At the HSE06 level, rhombohedral LaY(BO$_3$)$_2$ in #148 shows a calculated smallest direct gap of 6.84 eV.
At the HSE06 level, trigonal MgHg$_2$Te$_3$ in #156 shows a calculated smallest direct gap of 0.63 eV and a calculated E$_{gap}$ with SO coupling of 0.34 eV.
According to HSE06, scheelite-type hafnium germanate has a calculated smallest direct gap of 6.36 eV.
According to HSE06, monoclinic SrLaZnNbO$_6$ in #4 has a calculated smallest direct gap of 5.17 eV, a density ρ of 6.24 g/cm³ and a signed distance to the hull of all other phases (positive above) of 8 meV atom⁻¹.
At the HSE06 level, triclinic Sc$_2$Sn$_5$O$_{13}$ in #2 shows a calculated smallest direct gap of 3.70 eV, a density ρ of 6.14 g/cm³ and a signed distance to the hull of all other phases (positive above) of 26 meV atom⁻¹.
At the HSE06 level, rhombohedral Sr$_2$Cd$_2$P$_2$Se in #166 shows a calculated smallest direct gap of 1.86 eV.
At the HSE06 level, cubic Sr$_3$SnSe$_4$ in #217 shows a calculated smallest direct gap of 2.86 eV and a calculated E$_{gap}$ with SO coupling of 2.64 eV.
At the HSE06 level, HgSe in P-3m1 shows a calculated smallest direct gap of 0.14 eV and a calculated E$_{gap}$ with SO coupling of 0.00 eV. Measurements on HgSe (F-43m) find a band gap of 0.0 eV (zero-gap material).
According to HSE06, monoclinic Na$_2$NiGa$_6$Al$_{20}$O$_{41}$ in #12 has a calculated smallest direct gap of 2.79 eV.
According to r2SCAN+rVV10, tetragonal calcium indium sulfide in #82 has a calculated smallest direct gap of 2.69 eV. In experiments on CaIn2S4 (Fd-3m), the band gap is 1.98 eV.
At the HSE06 level, tetragonal Ag$_2$ZnGeSe$_4$ in #121 shows a calculated smallest direct gap of 0.82 eV.
According to HSE06, monazite-type bismuth arsenate has a calculated smallest direct gap of 4.93 eV and a calculated E$_{gap}$ with SO coupling of 4.30 eV.
According to HSE06, triclinic ordered W$_{0.5}$Mo$_{0.5}$O$_3$ in #2 has a calculated smallest direct gap of 3.19 eV and a calculated E$_{gap}$ with SO coupling of 3.13 eV.
According to HSE06, OII-hafnia has a calculated smallest direct gap of 4.98 eV and a calculated E$_{gap}$ with SO coupling of 4.92 eV. As measured, HfO2 (monoclinic, P21/c) has a smallest direct gap of 5.61 eV (powder, 300 K, diffuse reflectance) and a band gap of 6.0 eV (approximate).
At the HSE06 level, Ba4Pd2HfO8 in Cmmm shows a calculated smallest direct gap of 2.27 eV, a calculated E$_{gap}$ with SO coupling of 1.85 eV, a density ρ of 6.90 g/cm³ and a signed distance to the hull of all other phases (positive above) of 53 meV atom⁻¹.
According to r2SCANh, monoclinic Gd$_2$MgHfO$_6$ in #14 has a calculated smallest direct gap of 6.28 eV, a density ρ of 8.28 g/cm³ and a signed distance to the hull of all other phases (positive above) of 18 meV atom⁻¹.
At the HSEsol level, KLaMgTeO6 in P21/m shows a calculated smallest direct gap of 4.75 eV, a calculated E$_{gap}$ with SO coupling of 4.75 eV, a density ρ of 5.80 g/cm³ and a signed distance to the hull of all other phases (positive above) of -47 meV atom⁻¹.
According to HSE06, CdI2-type germanium diiodide in #164 has a calculated smallest direct gap of 2.61 eV. Experimentally, it has a band gap of 2.59 eV (optical measurement).
At the HSE06 level, monoclinic gadolinium titanium niobate in #14 shows a calculated smallest direct gap of 5.08 eV.
According to HSE06, rhombohedral V$_6$MoSe$_{11}$S$_3$ in #146 has a calculated smallest direct gap of 0.90 eV.
At the HSE06 level, trirutile zinc tantalate shows a calculated smallest direct gap of 4.51 eV, a calculated E$_{gap}$ with SO coupling of 4.51 eV, a density ρ of 8.40 g/cm³ and a signed distance to the hull of all other phases (positive above) of 5 meV atom⁻¹. Measurements on ZnTa2O6 (Pbcn) find a band gap of 4.36 eV.
According to HSE06, BaAu2O2 in I41/amd has a calculated smallest direct gap of 2.52 eV and a calculated E$_{gap}$ with SO coupling of 1.96 eV.
According to HSE06, monoclinic Ba$_3$Ca$_2$Si$_2$N$_6$ in #15 has a calculated smallest direct gap of 2.77 eV.
At the HSE06 level, aluminium phosphate-31 shows a calculated smallest direct gap of 7.58 eV.
At the HSE06 level, monoclinic copper chromium selenophosphate in #5 shows a calculated smallest direct gap of 1.57 eV.
According to HSE06, orthorhombic Ba$_3$ScBi$_3$ in #64 has a calculated smallest direct gap of 1.24 eV and a calculated E$_{gap}$ with SO coupling of 0.92 eV.
According to r2SCAN+rVV10, rhombohedral NaHoGe$_2$Te$_4$ in #160 (remark: 4f levels left out) has a calculated smallest direct gap of 1.35 eV.
According to HSE06, orthorhombic Sr$_2$ZnO$_3$ in #71 has a calculated smallest direct gap of 2.47 eV.
At the HSE06 level, orthorhombic Ba$_3$SnGe$_3$Se in #62 shows a calculated smallest direct gap of 1.49 eV and a calculated E$_{gap}$ with SO coupling of 1.27 eV.
At the r²SCAN level, orthorhombic MgAl$_2$SiC$_3$ in #31 shows a calculated smallest direct gap of 2.43 eV.
At the HSEsol level, monoclinic BaRu(SO$_4$)$_2$ in #12 shows a calculated smallest direct gap of 3.52 eV, a calculated E$_{gap}$ with SO coupling of 3.51 eV, a density ρ of 4.38 g/cm³ and a signed distance to the hull of all other phases (positive above) of 52 meV atom⁻¹.
At the HSE06 level, monoclinic Be$_2$GaAlAs$_2$Te$_2$ in #6 shows a calculated smallest direct gap of 2.01 eV and a calculated E$_{gap}$ with SO coupling of 1.77 eV.